RbTlIn2I3Cl (Pm) was studied in HSE06, where its V/N equals 44.2 A^3/atom.

Within PBEsol, hexagonal Cr1 Ru3 (P6_3/mmc) is found to have a V/N of 12.8 A^3/atom.

tetragonal Ca5 Pd4 Rh1 (P4/mmm) was studied in PBEsol, where its V/N equals 20.4 A^3/atom.

orthorhombic In1 Ti5 (Amm2) was studied in PBEsol, where its V/N equals 17.3 A^3/atom.

Within r²SCAN, La4AlSbSe2 (P2/m) is found to have a V/N of 31.5 A^3/atom.

Within r2SCAN+D4, tetragonal Cs1 Sb1 Sr1 (P4/nmm) is found to have a V/N of 47.9 A^3/atom.

K2Cd2SSe2 (C2/m) was studied in r²SCAN, where its V/N equals 29.8 A^3/atom.

Within PBEsol, monoclinic Al1 Bi1 S2 (P2/c) is found to have a V/N of 21.6 A^3/atom.

Within MACE-MPA-0 (machine-learned potential), tetragonal Ba1 Ge1 Sn2 (I-42m) is found to have a V/N of 30.1 A^3/atom.

Within r²SCAN, triclinic As5 Ga3 In3 P1 (P1) is found to have a V/N of 25.0 A^3/atom.

Within PET-OMat-S (machine-learned potential), CeTiGe (I4/mmm) is found to have a V/N of 21.8 A^3/atom.

Within HSE06, tetragonal Bi4 Pt4 Ti3 (I-42m) is found to have a V/N of 22.5 A^3/atom.

Within r²SCAN, monoclinic Ir2 Se5 Te1 V1 (Cm) is found to have a V/N of 21.1 A^3/atom.

orthorhombic Hf2 N5 Ti1 W2 (Imm2) was studied in SevenNet-0 (machine-learned potential), where its V/N equals 10.7 A^3/atom.

Within r²SCAN, tetragonal Ba1 Os1 P2 Rh1 (I-4m2) is found to have a V/N of 20.1 A^3/atom.

Within r²SCAN, monoclinic As5 Ga6 Sb1 (Cm) is found to have a V/N of 24.0 A^3/atom.

Zn2Ge2TeSe (Pm) was studied in r²SCAN (remark: doubtful: this method may have relaxed the cell to another structure than the given one), where its V/N equals 22.5 A^3/atom.

TaNi2Al3 (P4/mmm) was studied in PET-OMat-S (machine-learned potential), where its V/N equals 13.6 A^3/atom.

monoclinic Cd1 Hg1 Mg4 S4 Se2 (Pm) was studied in WC, where its V/N equals 24.9 A^3/atom.

In experiments on Cu1 Sb2 Tb1 (P4/nmm), the volume is 22.33 Å³/atom (diffraction). tetragonal Cu1 Sb2 Tb1 (P4/nmm) was studied in r²SCAN, where its V/N equals 22.9 A^3/atom.

Within PET-OMAD-S (machine-learned potential), tetragonal Ag3 Cu1 Ge8 Hf4 (I-42m) is found to have a V/N of 16.9 A^3/atom.

BeCd4Se2S3 (C2) was studied in PBEsol, where its V/N equals 23.4 A^3/atom.

tetragonal thorium nitride chloride (P4/nmm) was studied in optPBE-vdW, where its V/N equals 19.8 A^3/atom.

monoclinic Nb2 Pt2 S6 Se1 Te1 (Cm) was studied in rVV10, where its V/N equals 21.1 A^3/atom.

AgNbS3 (Cmcm) was studied in PBEsol, where its V/N equals 17.9 A^3/atom.

Within PBEsol, trigonal C1 O2 Zr6 (P-31m) is found to have a V/N of 15.8 A^3/atom.

monoclinic Cu2 Mg1 S3 Se1 Si1 (Cm) was studied in HSE06, where its V/N equals 19.6 A^3/atom.

Within r²SCAN, orthorhombic Cd3 Te4 Zn1 (Pmc2_1) is found to have a V/N of 33.5 A^3/atom.

orthorhombic Ag1 Au3 C8 K4 (Fmmm) was studied in SevenNet-0 (machine-learned potential), where its V/N equals 26.3 A^3/atom.

Within non-SCC DFTB (tight binding), trigonal C3 Si5 (P3m1) is found to have a V/N of 14.6 A^3/atom.

Within r²SCAN, monoclinic Cs1 Rb3 S1 Se4 Te1 (Cm) is found to have a V/N of 36.2 A^3/atom.

rhombohedral Cd3 Rh1 Y1 Zn1 (R3m) was studied in PBEsol, where its V/N equals 18.6 A^3/atom.